Crystal	Symmetry	Case	measured	Functional	Remark	Result
Br2H2Sn	No. 15	-	-	LDA	-	electron effective mass 0.44 m_e
CdMnSSe	No. 25	ferromagnetic (110) planes stacked antiferromagnetically	-	SCAN+rVV10	-	magnetic moment 0.00 μB/atom
Se4TaTe2W2	No. 156	-	-	LDA	-	density of states within about 0.2 eV of the Fermi level 0.530 states/eV per atom
Y2Ga4ScAlN8	Amm2	-	-	HLE16	-	onset of strong absorption (10 per μm) 4.030 eV; reflectance at 589 nm 17.82 %; refractive index at 589 nm 2.461; extinction coefficient at 589 nm 0.000; refractive index at 193 nm 2.401; extinction coefficient at 193 nm 1.889
CdCs4MgSn2	No. 8	-	-	r2SCANh	-	calculated band gap 0.85 eV
CuLuO2	No. 166	uniaxial [1-100] strain of -2.4%	-	MACE-MPA-0 (machine-learned potential)	-	volume 14.5 Å³/atom
CGe	No. 44	-	-	r2SCAN+rVV10	-	density of states within about 0.2 eV of the Fermi level 0.203 states/eV per atom
BiInZr6	No. 200	-	-	PBEsol	-	Poisson's ratio (Hill average) 0.343; longitudinal speed of sound in a polycrystal 4.359 km/s; transverse speed of sound in a polycrystal 2.133 km/s; elastic Debye temperature 254.5 K
As2Nb	No. 12	C2/m starting geometry	-	PBEsol	-	shear modulus (Hill average) 97.74 GPa; Young's modulus (Hill average) 237.7 GPa; Poisson's ratio (Hill average) 0.216; longitudinal speed of sound in a polycrystal 5.961 km/s; transverse speed of sound in a polycrystal 3.588 km/s; elastic Debye temperature 453.3 K
Au2CuLa2	No. 12	-	-	TASK	-	density of states within about 0.2 eV of the Fermi level 0.679 states/eV per atom
BaCu3O4	No. 65	-	volume 14.97 Å³/atom (diffraction)	r2SCAN	-	volume 15.0 Å³/atom
Hf2S5TeW	No. 156	-	-	vdW-DF3-opt1	-	volume 21.3 Å³/atom
BaLaMn2S5	No. 123	at 8 GPa	-	PBEsol+SOC	-	magnetic moment 0.72 μB/atom
Hg2MgTe4Zn	No. 115	uniaxial [001] strain of -0.5%	-	r2SCAN	-	calculated band gap 0.75 eV
Au2PdY4Zn	No. 166	uniaxial [11-20] strain of -1%	-	PET-OMat-S (machine-learned potential)	-	energy relative to the unstrained cell 0.538 meV/atom; uniaxial stress, positive in tension -0.752 GPa
CoF3Rb	No. 164	-	-	PBE+U	-	volume 15.3 Å³/atom
CuGeNS	No. 160	-	-	r2SCAN	-	reflectance at 589 nm 43.39 %; extinction coefficient at 589 nm 2.169; refractive index at 193 nm 1.638
BrClCs6O2	No. 65	-	-	r2SCAN	-	electron effective mass 0.38 m_e
Al2C2FeV3	No. 156	(0001)-plane biaxial strain: +1%	-	SOGGA	-	density of states within about 0.2 eV of the Fermi level 0.493 states/eV per atom; spin polarisation near the Fermi level -23.66 %; largest spin moment on one atom 1.567 μB
CdIn7	Fm-3m	-	-	LDA	doubtful	density of states within about 0.2 eV of the Fermi level 0.387 states/eV per atom
C2CrN3Zr4	No. 107	-	-	PBEsol	not the ground state	density of states within about 0.2 eV of the Fermi level 0.434 states/eV per atom; spin polarisation near the Fermi level 33.67 %; largest spin moment on one atom 1.868 μB
CoRhTi4	No. 123	-	-	MACE-MPA-0 (machine-learned potential)	-	shear modulus (Hill average) 54.30 GPa; Young's modulus (Hill average) 147.9 GPa; elastic constant C11 273.4 GPa; elastic constant C12 127.6 GPa; elastic constant C13 138.8 GPa; elastic constant C33 244.7 GPa
CdSe3SnZn	No. 156	-	-	HSE06	doubtful: it includes the strain energy of another functional's geometry	formation energy -0.49 eV/atom
CaBeAsH	P3m1	on the lattice of CaBePH	-	HSE06+BSE	-	refractive index at 589 nm with excitons 3.408